Computed values

SevenNet-0 (machine-learned potential) gives zinc-blende GaAs (F-43m) (+3% biaxial strain in the (001) plane) (remark: without LO-TO splitting) a highest optical phonon frequency at Γ of 213 cm⁻¹. As measured, unstrained GaAs (F-43m) has a highest zone-centre phonon of 269 cm⁻¹ (far-infrared ellipsometry).
PBE gives CdCrF4 (cadmium chromium fluoride) (#140) (+1.5% shear strain between [110] and [001]) (remark: doubtful: the gap is so narrow that the bands may be crossed or inverted) a calculated energy band gap of 0.10 eV.
MACE-MPA-0 (machine-learned potential) predicts that ZnGeO3 (#155) has a ΔH_f of -1.65 eV atom⁻¹.
PBEsol gives chalcopyrite CuAlS2 (#122) a calculated density of 3.551 g/cc, an average nearest-neighbor distance ⟨d_NN⟩ of 2.270 Å, a unit-cell edge length a of 5.258 Å, a cell length c of 10.46 Å and an average nearest-neighbor distance at the 4-coordinate Al site of 2.266 Å. As measured, it has a density of 3.47 g/cm³ (chalcopyrite) and a = 5.323 Å.
PET-MAD-S 1.6 (machine-learned potential) gives Cu2NbN2Br (P-6m2) (+3% biaxial strain in the (10-10) plane) a cell volume per atom of 13.5 Å³ per atom.
MACE-MPA-0 (machine-learned potential) predicts that intermetallic Ag4CuNiIn2 (#25) (remark: without LO-TO splitting) has a highest optical phonon frequency at Γ of 166 cm⁻¹.
LAK gives HfZr2Ti2N5 (R3m) (+1.5% biaxial strain in the (0001) plane, other dimensions held) an average DOS within approximately ±0.2 eV of the Fermi level of 0.379 states/eV per atom.
PBEsol predicts that CuCdGaO3 (copper cadmium gallium oxide) (#156) (at 8 GPa) has a cell volume per atom of 10.5 Å³ per atom.
SevenNet-0 (machine-learned potential) gives YAl4N5 (yttrium aluminum nitride) (#166) a frequency of the lowest Γ-point optical mode (negative values denote imaginary frequencies) of 110.4 cm⁻¹.
PBEsol gives intermetallic Ru5Pt3 (#187) (+2% biaxial strain in the (0001) plane, other dimensions held) an average DOS within approximately ±0.2 eV of the Fermi level of 1.168 states/eV per atom, an E(ε) − E(0) of 24.44 meV per atom and an average in-plane normal stress (+ tensile, − compressive) of 13.29 GPa.
revPBE gives PdAu (R-3m) an average DOS within approximately ±0.2 eV of the Fermi level of 0.626 states/eV per atom and an average v_F of 5.093 10⁵ m/s.
r2SCAN+rVV10 predicts that CrMnSb2 (chromium manganese antimonide) (#164) has an average DOS within approximately ±0.2 eV of the Fermi level of 0.410 states/eV per atom, an average v_F of 5.713 10⁵ m/s, a spin polarisation of the electronic states near the Fermi level of 24.91 % and a max. atomic spin moment m_s of 3.688 μB.
rSCAN gives intermetallic NiAl7 (#65) (remark: doubtful: the k-mesh, or the interpolation on it, may be too coarse) an average DOS within approximately ±0.2 eV of the Fermi level of 0.363 states/eV per atom.
PBE predicts that Si3GeSn2 (#22) has a ΔH_f of 0.32 eV atom⁻¹.
PBEsol gives AgInO3 (R3m) (remark: doubtful) a cell length c of 17.20 Å.
PET-OMat-S (machine-learned potential) gives V4P2O (P-6m2) (remark: without LO-TO splitting) a highest optical phonon frequency at Γ of 559 cm⁻¹.